Simulation summary

Cd$_{3}$O$_{2}$S (010) in Cc, 17.0 Å film by HSEsol → computed E$_{g}$^dir 1.404 eV
Ta$_{4}$GaGeC$_{2}$ (11$\bar{2}$0) in P$\bar{6}$m2, 7.9 Å film by SOGGA → electronic density of states near the Fermi level (within about 0.2 eV) 0.514 states/eV per atom
ordered Sn$_{0.8}$Ge$_{0.2}$Se (110) in I4, 13.1 Å film by MACE-MPA-0 (machine-learned potential) → specific surface energy 0.15 J/m^2
BaCu2S2 in Pnma, (001) surface, 20.4 Å film by HSE06 → specific surface energy 0.61 J/m^2
TiSn$_{3}$S$_{6}$Se$_{2}$ in P$\bar{3}$m1 by B3PW91 → computed max. energy gap near E$_{F}$ 1.542 eV, computed gap between the highest occupied and lowest unoccupied levels 1.542 eV
ZnSn$_{3}$O$_{4}$, two-dimensional structure by HSEsol (remark: doubtful) → ionization potential 3.71 eV
Al8P7As in Amm2, neutral As interstitial, 32-atom cell, from the pure elements by r2SCAN+D3(BJ) (remark: doubtful) → E$_{form}$ 4.12 eV
La2Ni3Si2, (001) film, about 12 Å thick (on the ordered crystal's own axes), with Pt for the outermost Ni by EV93 → workfunction 3.63 eV
Sr$_{2}$SnO$_{4}$ in P4$_{2}$/ncm by LC-ωPBE → computed max. energy gap near E$_{F}$ 10.09 eV, computed gap between the highest occupied and lowest unoccupied levels 10.09 eV [measured: Sr2SnO4 (Cmce): optical gap 4.6 eV (roughly, at an unstated temperature, by optical absorption)]
MnCo2Al3 in P4/mmm, (110) surface, 4.0 Å film by HSE06 (remark: doubtful: it includes the strain energy of another functional's geometry) → specific surface energy 1.51 J/m^2
Sc$_{8}$C$_{2}$N$_{3}$ in C2/m, P-on-C substitution, 1 in 4 by r²SCAN → cell length a 11.46 Å, lattice constant b 6.618 Å, c-axis length 5.667 Å, mean dopant–neighbour distance over the 6 closest atoms 2.464 Å, volumetric strain based on volume per atom 3.520 %
L12 Fe$_{3}$Ni in Pm$\bar{3}$m by PBEsol → bulk modulus B$_{0}$ 161 GPa
RuOs$_{2}$Pd$_{4}$ in C2/m by r²SCAN → mass density 14.93 g/cm³, ⟨d$_{NN}$⟩ 2.625 Å, cell length a 8.733 Å, lattice constant b 3.816 Å, c-axis length 6.113 Å, conventional unit-cell parameter β 97.84 deg
Y$_{4}$PdCu$_{2}$Zn in R$\bar{3}$m by HSE06 → computed band-gap energy 0.00 eV
3R-MoS$_{2}$ in R3m, Sb-on-S substitution (site 2 of 2), 1 in 32 by GFN1-xTB (tight binding) (remark: doubtful: it relaxed to a cell whose proportions differ from the given one's by over 8%) → computed max. energy gap near E$_{F}$ 1.091 eV, computed gap between the highest occupied and lowest unoccupied levels 0.000 eV
VW$_{2}$Si$_{6}$ in C222 by PBEsol → bulk modulus B$_{0}$ 219 GPa